DFT results

Task: estimate the r²SCAN result for a Cl_S center in AgCu₂GaS₄ [I4̄2m] (1/16 substitution).
Answer: mean density of states in a window of roughly ±0.4 eV centred on EF 0.589 states/eV per atom

Task: estimate the PBE0+SOC result for NaLi₂Lu₃Rh₃Sb₃ [Imm2].
Answer: computed band gap 1.43 eV

Q: What does PBEsol+D3(BJ)+U give for the (1 1 0) L21 DyAg₂In surface (t_film = 4.9 Å)?
A: The work function is 3.53 eV.

Q: What does AM05 give for MgRh₂In [Cmcm] (remark: doubtful: the cell and its end members may not have kept one structure)?
A: The formation energy referenced to the P63/mmc phases of Rh₃In and Mg₃In is -369.5 meV atom⁻¹.

Q: What does HSE06 give for a neutral Ca vacancy in CaPdIn5 [P4/mmm] (28-atom cell) (remark: doubtful)?
A: The mean density of states in a window of roughly ±0.4 eV centred on EF is 0.312 states/eV per atom.

Q: What does r²SCAN+D3(BJ) give for a Mg_Nb center in 1T-NbS₂ [P3̄m1] (25% Mg substitution)?
A: The mean density of states in a window of roughly ±0.4 eV centred on EF is 0.285 states/eV per atom.

Task: estimate the optB86b-vdW result for Ca2Zn4GeSi3 [P-4m2].
Answer: mean density of states in a window of roughly ±0.4 eV centred on EF 0.198 states/eV per atom

Task: estimate the PBEsol result for TaWMo₄RuIr [Pmm2].
Answer: cell volume per atom 15.3 Å3/atom

Task: estimate the HSE06 result for a rubidium atom occupying a potassium lattice site in K<sub>2</sub>AuBr<sub>4</sub> [#123] (1 in 8).
Answer: substitution energy -0.05 eV

Q: What does rVV10 give for a Pb_Ta center (site 2 of 2) in 6R-TaS₂ (1/8 substitution)?
A: The mean density of states in a window of roughly ±0.4 eV centred on EF is 0.470 states/eV per atom.

Q: What does PBEsol give for a Hf_Zr center (next to 12 Zn and 4 Zr) in ScZr₃Zn₈ [P3m1] (1/9 substitution)?
A: The substitution energy is 0.23 eV.

Q: What does HSE06 give for Hf6CuGa2 [P-62m]?
A: The mean density of states in a window of roughly ±0.4 eV centred on EF is 0.608 states/eV per atom.

Task: estimate the MACE-MPA-0 (machine-learned potential) result for a Hᵢ (q = 0) center in PdF₅ [C2/c] (Pd-rich limit, 36-atom supercell) (remark: doubtful: it includes the strain energy of another functional's geometry).
Answer: E_form -3.03 eV

Task: estimate the r²SCAN result for BaPb2Br3I3 [P-6] (remark: doubtful: the cell and its end members may not have kept one structure).
Answer: formation energy referenced to the P6̄2m phases of BaBrI and PbBrI 8.897 meV atom⁻¹

Task: estimate the PBEsol result for a Tl_In center (site 1 of 2) in In₃GaAl₂Sb₆ [P2] (1/6 substitution).
Answer: substitution energy 0.55 eV

Q: What does PBEsol give for V₂CoNi₂Si₄ [P3m1]?
A: The mean density of states in a window of roughly ±0.4 eV centred on EF is 0.673 states/eV per atom, the spin polarization ratio near the Fermi energy is 15.92 % and the largest atomic spin magnetic moment is 0.529 Bohr magnetons.

Task: estimate the r²SCAN result for AgAu3Ga3 [Fmm2].
Answer: mean density of states in a window of roughly ±0.4 eV centred on EF 0.349 states/eV per atom

Task: estimate the HSE06 result for the (0 0 1) MgAgBi surface [P4/nmm] (t_film = 6.9 Å) (remark: doubtful: it includes the strain energy of another functional's geometry).
Answer: E_surf 0.31 J/m^2

Task: estimate the r²SCAN result for the (1 0 1) Nb₅S₄ surface [I4/m] (t_film = 6.2 Å).
Answer: work function 3.70 eV

Q: What does HSEsol give for Sn₂TiO₄ [P4₂/mbc]?
A: The computed largest energy gap near the Fermi level is 1.987 eV and the computed energy gap between occupied and unoccupied states is 1.987 eV.
Measurements on it find a band gap of 1.5 eV (powder, surface photovoltage spectroscopy).

Task: estimate the SG4 result for a Pb_Ag center in AgIn [P6/mmm] (1/18 substitution).
Answer: mean density of states in a window of roughly ±0.4 eV centred on EF 0.347 states/eV per atom

Q: What does PET-OMat-S (machine-learned potential) give for a neutral Te-on-Cu antisite in CuCo2Te4 [I41/amd] (28-atom cell, from the pure elements)?
A: The E_form is 1.98 eV.

Q: What does HSE06 give for the (112̄0) HfWN surface [P3m1] (t_film = 6.2 Å) (remark: doubtful: it includes the strain energy of another functional's geometry)?
A: The E_surf is 2.48 J/m^2.

Q: What does r²SCAN give for a V_Cu (q = 0) center in Ir₃Cu [P4/mmm] (Cu-rich limit, 32-atom supercell)?
A: The E_form is 1.72 eV.

Q: What does r²SCAN give for Mg substituting for Mn in Y2MnPt3Si4 [P-4m2] (1 in 4)?
A: The mean density of states in a window of roughly ±0.4 eV centred on EF is 0.352 states/eV per atom, the spin polarization ratio near the Fermi energy is 2.37 %, the total magnetic moment per cell is 10.62 Bohr magnetons and the largest atomic spin magnetic moment is 3.694 Bohr magnetons.

Q: What does PBEsol give for Cs₂IrF₂Br₄ [C2/m]?
A: The mean density of states in a window of roughly ±0.4 eV centred on EF is 0.511 states/eV per atom, the spin polarization ratio near the Fermi energy is -49.67 % and the largest atomic spin magnetic moment is 0.505 Bohr magnetons.

Task: estimate the GFN1-xTB (tight binding) result for Al2Ga4AsP5 [P1].
Answer: cell volume per atom 22.2 Å3/atom

Task: estimate the r²SCAN result for the (112̄0) InGaPSb surface [P3m1] (t_film = 6.3 Å).
Answer: ionization potential (IP) 5.07 eV

Q: What does HSE06 give for the (1 1 0) Mg₅Hf₃ surface [P4/mmm] (t_film = 4.4 Å)?
A: The mean density of states in a window of roughly ±0.2 eV centred on EF is 0.609 states/eV per atom.

Task: estimate the r²SCAN result for SrMnNiGe₂ [I4̄m2].
Answer: lowest optical phonon frequency at Γ (imaginary shown as negative) 81.18 cm-1

Task: estimate the r²SCAN result for TiNiAl2 [Cmcm].
Answer: ΔEf -0.55 eV atom⁻¹

Task: estimate the r²SCAN+SOC result for the (1 0 0) SrLaSi₄ surface [I4̄m2] (t_film = 6.6 Å).
Answer: mean density of states in a window of roughly ±0.2 eV centred on EF 0.390 states/eV per atom